Simulation summary

[vdW-DF-C09] Ba3O9SnTi2 (Pmm2): calculated direct gap Eg,dir = 2.264 eV
[DFT (PBEsol)] ZrTa2C3 (P-3m1): calculated bandgap energy = 0.00 eV
[MACE-MPA-0 (machine-learned potential)] MoN3TiZr (P3m1) (remark: without LO-TO splitting): ω_max(Γ) = 482 cm-1
[DFT (r2SCAN)] cubic lanthanum aluminate (Pm-3m): a-axis lattice constant = 3.784 Å, density = 6.556 g/cm3, average nearest-neighbor distance ⟨dNN⟩ = 2.049 Å, minimum first-shell distance around Al = 1.892 Å, largest Al–ligand distance in the first coordination shell = 1.892 Å; vs experiment: a = 3.807 Å (cubic); LaAlO3 (pseudocubic perovskite, R-3c): density = 6.51 g/cm³ (single crystal, 298 K)
[DFT (PBEsol)] ZrNBr (zirconium nitride bromide), nanosheet, both in-plane lattice constants changed by +1%: electron affinity = 4.73 eV
[DFT (PBE)] FeIn4La (Pmma): mean atomic volume = 23.5 Å^3/atom
[PBE+D3(BJ)] Lu2S2Se (P-3m1), at the lattice parameters of Sc2S2Se: calculated direct gap Eg,dir = 1.574 eV
[MACE-MPA-0 (machine-learned potential)] Ge3N4 (germanium nitride) (I-43d), at the lattice parameters of Zr3N4 (remark: without LO-TO splitting): ω_max(Γ) = 850 cm-1; vs experiment: unstrained Ge3N4 (Fd-3m): highest zone-centre phonon = 854 cm⁻¹ (polycrystal, Raman)
[SevenNet-0 (machine-learned potential)] AgCo3Ni4 (P2/m): mean atomic volume = 11.7 Å^3/atom
[MACE-MPA-0 (machine-learned potential)] Rb3BrI2 (P-3m1): bulk modulus B0 = 10 GPa
[r2SCAN+D3(BJ)] Sn2S3Se (P3m1): conduction-band effective mass = 0.38 m0
[DFT (PBE)] CdMnO4Pb2 (P4/mmm): mean atomic volume = 16.5 Å^3/atom
[DFT (PBEsol)] B4Fe2Mo (Immm): magnetic moment = 0.19 μ_B/atom
[DFT (PBEsol)] rock-salt hafnium carbide (Fm-3m), +1% uniaxial strain parallel to [001] (remark: without LO-TO splitting): ω_max(Γ) = 472 cm-1
[rVV10] Ge2Te5Y2 (P-3m1): calculated direct gap Eg,dir = 0.907 eV
[DFT (PBE)] LiNiO2 (lithium nickel oxide) (I4_1/amd): mean density of states in a window of roughly ±0.2 eV centred on EF = 0.314 states/eV per atom, structural energy difference relative to the R-3m form = -9.66 meV/atom